Computed values

HSE06 predicts that a (11-20)-oriented surface of LiCuClBr [P3m1] (11.6 Å thick) has an electron affinity (EA) of 2.59 eV. PBE predicts that Bi substituting for Sn (site 2 of 2) in Sn2GeSiO8 [Cmm2] (1 in 4) has a cell length a of 6.507 Å, a unit cell dimension b of 6.596 Å, a c-axis lattice parameter of 6.166 Å, an average distance from the impurity site to the 6 nearest atoms of 2.191 Å and a volumetric strain based on volume per atom of 3.409 %. PET-OMat-S (machine-learned potential) gives a neutral W vacancy (V_W) in NbWSe4 [P-6m2] (24-atom cell, chemical potentials of the pure elements) (remark: doubtful: it includes the strain energy of another functional's geometry) a defect formation enthalpy ΔHf of 4.24 eV. HSE06@PBE predicts that neutral antisite In on the Al sublattice (In_Al) in InGa2Al3P6 [P31m] (36-atom supercell) has a theoretical widest band gap in the vicinity of the Fermi level of 2.407 eV and a theoretical energy of the lowest unoccupied state relative to the highest occupied state of 2.407 eV. PBEsol gives a (010)-oriented surface of Ce2Cu3Zn [Cm] (8.8 Å thick) a work function Φ of 3.60 eV. optB88-vdW gives a (010)-oriented surface of WNbO4 [Cmmm] (3.5 Å thick) (remark: doubtful: it includes the strain energy of another functional's geometry) a specific surface energy of 1.61 J m-2. LDA predicts that a (110)-oriented surface of Fe2CoPd [P4/mmm] (3.9 Å thick) has a near-Fermi-level density of states (DOS, window half-width ≈ 0.2 eV) of 0.947 states/eV per atom, a spin polarization P close to the Fermi level of -63.72 % and a highest spin moment of any atom of 2.857 μ_B. PBEsol gives a neutral native F interstitial (F_i) in Ta2F [Fmmm] (36-site supercell, μ_Ta at the Ta-rich limit) a defect formation enthalpy ΔHf of -0.86 eV. r2SCAN predicts that Al substituting for Si (8-fold site) in ZrCuSi2 [P4/nmm] (1 in 16) has a cell length a of 3.705 Å, a c-axis lattice parameter of 9.064 Å, an average distance from the impurity site to the 8 nearest atoms of 2.766 Å and a volumetric strain based on volume per atom of 0.543 %. PET-OMat-S (machine-learned potential) predicts that NiPt2Fe3 [C2/m] has a speed of sound (shear waves, polycrystal) of 2.398 km/s and a ΘD (elastic) of 338.3 K. Measurements on bulk AgInS2 (Pna21) find a band gap of 1.98 eV (300 K, polarized electroreflectance). PBEsol predicts that a (010)-oriented surface of orthorhombic AgInS2 (12.3 Å thick) has a theoretical direct gap Eg,dir of 1.004 eV. MACE-MPA-0 (machine-learned potential) predicts that a (001)-oriented surface of Sr2AgO4 [I4/mmm] (12.5 Å thick) has a specific surface energy of 0.62 J m-2.